Computed values

NiCs2O2(110) (#139), 12.3 Å thick; GGA-PBE; ionization potential (IP): 3.5 eV
PdNiSi (P-62m); r²SCAN; average DOS within approximately ±0.2 eV of the Fermi level: 0.232 states/eV per atom
Si2CGe (#160), N_{C} (site 2 of 2), 1 out of 8; GGA-PBEsol; average DOS within approximately ±0.4 eV of the Fermi level: 0.222 states/eV per atom
Cu6AsPS8 (Pm); GGA-PBE; mean nearest-neighbour (NN) distance of phosphorus for a coordination number of 4: 2.121 Å; mean nearest-neighbour (NN) distance of arsenic for a coordination number of 4: 2.280 Å
W3MoSi8 (Pmmm); RPBE; average DOS within approximately ±0.4 eV of the Fermi level: 0.134 states/eV per atom
orthorhombic MgSiN2 (Pna21), (010) surface, 6.5 Å film; HSE06@PBE; calculated electronic band gap: 3.9 eV; vs lab value: bulk MgSiN2 (wurtzite-type superstructure, orthorhombic, Pna21): band gap = 5.6 eV (powder, X-ray absorption and emission spectroscopy)
lithium hexafluorohafnate(10-10) (#162), 12.9 Å thick; GGA-PBEsol; specific surface energy: 0.3 J/m²
BIn3Sb2As2 (#38); PET-OMAD-S (machine-learned potential); compression modulus: 54 GPa
SnNiAg2 (#129), Vac_{Ag}^{0} (13-fold site), 32-atom host supercell; GGA-PBEsol; average nearest-neighbor outward relaxation at the defect site: -0.048 Å; maximum host-atom displacement: 0.089 Å
ordered Si0.5Ge0.5 (#1), Vac_{Ge}^{0} (site 2 of 5), 30-atom host supercell; GGA-PBEsol (remark: doubtful: a label or description may not fit the structure that was computed); cell spin magnetic moment: 0.314 μ_B; maximum local spin moment: 0.024 μ_B
NaBa2ReO6 (Fm-3m); LAK; volume per atom: 15 Å³ per atom; vs lab value: volume = 14.18 Å³/atom (diffraction)
B20 CoGe (P213); GGA-PBE (remark: doubtful: it includes the strain energy of another functional's geometry); formation energy per atom: -0.1 eV per atom
Ge2SiC (P-4m2); AM05; average DOS within approximately ±0.4 eV of the Fermi level: 0.083 states/eV per atom
InAlO3 (R32); PBE+D3(BJ); electron effective mass m*: 0.26 m_e
In3P2As (#21); GGA-PBE; a-axis length: 6.034 Å; b: 18.09 Å; cell parameter along the c axis: 6.037 Å
ordered AlP0.6As0.4 (#160); SevenNet-0+D3(BJ) (machine-learned potential); volume per atom: 21 Å³ per atom